Computed values

crystal	space group	system	experimental value	functional	remark	result
CaCo2O4	Pmmn	-	-	r2SCAN	-	ΔE_f -2.0 eV/atom
potassium lanthanum hafnium oxide KLaHf2O6	Amm2	-	-	rVV10+U	-	atomic volume 14 Å^3/atom
intermetallic CaZrRh2In10	Pmmm	-3.6% uniaxial strain along [001]	-	PBE	-	DOS within ~0.4 eV of E_F 0.409 states/eV per atom; strain energy E_s 8.570 meV atom⁻¹; longitudinal stress in uniaxial tension (+) or compression (−) -3.356 GPa
cobalt indium iron oxide CoInFeO4	Imma	-	-	PBE+U	-	ΔE_f -1.7 eV/atom
S2SeSn4Te	C2/m	-	-	optB88-vdW	-	atomic volume 28 Å^3/atom
intermetallic MnFe2Ni9	P4/mmm	-	-	WC	-	net magnetization 1.2 Bohr magnetons per atom
HfSn3O8	P-4m2	-	-	r2SCAN	-	ΔE_f -2.2 eV/atom
MoNSb	P4/nmm	-	-	PBE	-	atomic volume 18 Å^3/atom
buetschliite (C2CaK2O6)	-	-	-	PBE+D3	-	average electron effective mass 0.68 m_0
CuInO2	Pna21	-	-	PBE	-	theoretical density 4.916 g cm⁻³; average nearest-neighbor distance 1.901 Å; a-axis length 6.657 Å; cell parameter along the b axis 6.646 Å; unit cell dimension c 6.424 Å; shortest Cu nearest-neighbor distance 1.840 Å
GeO8Si2Ti	Immm	+2% biaxial strain in the (100) plane, other dimensions held	-	rSCAN	-	calculated direct band gap 2.092 eV
GeO6Si2	C2	-0.8% biaxial strain in the (100) plane	-	HSE06@PBE	-	calculated direct band gap 6.867 eV
θ-Al2O3	C2/m	-	band gap 7.4 eV (θ)	WC	-	calculated electronic band gap 4.6 eV
intermetallic TiHf	R-3m	-	-	PBE	-	DOS within ~0.2 eV of E_F 1.613 states/eV per atom; mean Fermi velocity ⟨v_F⟩ 3.783 10⁵ m/s
C4Ge2Si3Sn3	Cm	+3% biaxial strain in the (001) plane, other dimensions held	-	PBE	-	DOS within ~0.4 eV of E_F 0.121 states/eV per atom
GeSi6	R3m	-1% biaxial strain in the (0001) plane	-	LDA	-	atomic volume 20 Å^3/atom
cadmium mercury beryllium sulfide CdHgBe2S4	P3m1	+1.5% uniaxial strain along [0001], other dimensions held	-	TASK	-	calculated direct band gap 1.860 eV
barium aluminum hafnium oxide BaAl2HfO6	P4/mmm	on the lattice of SrAl2HfO6	-	GW (G0W0@PBE)	-	calculated direct band gap 4.164 eV
NbZr3N4	Cmmm	+6.75% shear strain between [001] and [100]	-	PBE	-	DOS within ~0.2 eV of E_F 0.399 states/eV per atom; strain energy E_s 38.04 meV atom⁻¹; shearing stress (τ) 15.50 GPa
hafnium nickel silicide HfNiSi2	Pmm2	-	-	PET-OMat-S (machine-learned potential)	without LO-TO splitting	ω_max(Γ) 471 cm^-1
LiFePO4	Fdd2	-	LiFePO4 (Pnma): ordered moment 4.09 μB (for Fe)	r2SCAN	-	largest single-site spin moment (m_max) 3.651 μB
Ge5SSe2Te2	Cm	-4.5% biaxial strain in the (001) plane, other dimensions held	-	PET-OMAD-S (machine-learned potential)	-	strain energy E_s 30.45 meV atom⁻¹; ⟨σ_∥⟩ (tension positive) -5.124 GPa
intermetallic Pd3PtNi8	C2/m	-	-	MACE-MPA-0 (machine-learned potential)	-	ΔE_f 0.0 eV/atom
GeSiC2	P-6m2	-	-	PBE+D3(BJ)	-	a-axis length 3.161 Å; unit cell dimension c 6.689 Å; theoretical density 3.579 g cm⁻³; average nearest-neighbor distance 1.825 Å; shortest Ge nearest-neighbour distance 1.825 Å; first-shell Ge bond distance (max.) 1.825 Å
β-GaS	P63/mmc	+1.5% biaxial strain in the (0001) plane	unstrained GaS (P63/mmc): volume 21.57 Å³/atom (diffraction)	PBE+D3(BJ)	-	atomic volume 22 Å^3/atom
BrIO6Rb2	Cm	-	-	PBE	doubtful: it includes the strain energy of another functional's geometry	ΔE_f -0.7 eV/atom
ZrTi3Si2Ge2	Pm	-	-	LDA	doubtful: it includes the strain energy of another functional's geometry	ΔE_f -0.8 eV/atom
O8SiSnZn4	F-43m	+3.6% shear strain between [110] and [001]	-	revTPSS	doubtful: the differences between the cells may be largely numerical noise or rounding	average electron effective mass 0.23 m_0
cadmium zinc indium oxide CdZnIn4O8	F-43m	-	-	PBE	-	calculated electronic band gap 1.2 eV
Ba4Ti2PtO10	Cmce	+3% uniaxial strain along [010], other dimensions held	-	PBEsol	-	strain energy E_s 6.166 meV atom⁻¹; longitudinal stress in uniaxial tension (+) or compression (−) 4.224 GPa
AlN (aluminum nitride)	-	+1% uniaxial strain along [11-20]	unstrained AlN (P63mc): volume 10.43 Å³/atom (diffraction)	PBEsol	-	atomic volume 11 Å^3/atom
intermetallic Ca3La3Sn2	Pmmm	-	-	optB88-vdW	-	DOS within ~0.2 eV of E_F 0.974 states/eV per atom; shear modulus (VRH average) 20.31 GPa; modulus of elasticity (Hill average) 50.94 GPa